Relaxed structures from a DFT study of interstitial B in As2Te3 (C2/m)

They can include metastable forms and reference structures, such as a clean host or a free molecule. Learned potentials proposed many of the starting structures, and made any amorphous part.

A periodic cell (As20BTe30, charge +1), relaxed in HSE06:
51
Lattice="-0.8559 0 9.9521 7.3066 -10.0542 0.0239 7.3066 10.0542 0.0239" pbc="T T T"
Te 5.293 -6.03 0.329
Te 5.409 1.997 0.309
Te 5.404 6.058 0.315
Te 5.368 -2.065 0.37
Te 12.675 0.063 0.404
As 2.92 1.97 1.447
As 10.222 -3.976 1.47
As 2.806 -2.061 1.451
As 10.112 0.056 1.475
As 10.079 4.022 1.456
Te 7.556 -0.055 2.784
Te 7.501 4.028 2.776
Te 7.553 8.101 2.78
Te 7.73 -7.832 2.921
Te 7.73 -4.231 2.919
Te 3.749 -0.033 3.335
Te 3.748 4.025 3.293
Te 3.639 -4.05 3.356
Te 11.043 -1.973 3.357
Te 10.941 2.043 3.383
B 8.883 -6.029 3.814
As 8.497 1.994 4.24
As 8.502 6.059 4.239
As 8.625 -2.079 4.297
As 1.326 0.069 4.266
As 5.109 2.075 5.599
As 5.108 5.978 5.602
As 8.527 -6.034 5.817
As 5.155 -2.014 5.777
As 12.457 0.007 5.801
As 5.306 -6.031 5.897
Te 9.929 -3.958 6.604
Te 2.699 -2.006 6.598
Te 9.999 0.004 6.626
Te 2.626 1.947 6.575
Te 10.101 4.024 6.627
Te 6.163 0.074 7.086
Te 6.187 4.025 7.053
Te 6.155 7.975 7.091
Te 6.162 -8.111 7.361
Te 6.167 -3.95 7.362
As 3.467 -4.077 8.571
As 10.767 2.07 8.601
As 10.876 -1.847 8.746
As 3.576 -0.157 8.714
As 3.618 4.026 8.735
Te 8.419 -6.032 9.716
Te 8.371 -1.975 9.722
Te 1.07 -0.038 9.696
Te 8.271 2.015 9.671
Te 8.278 6.03 9.673
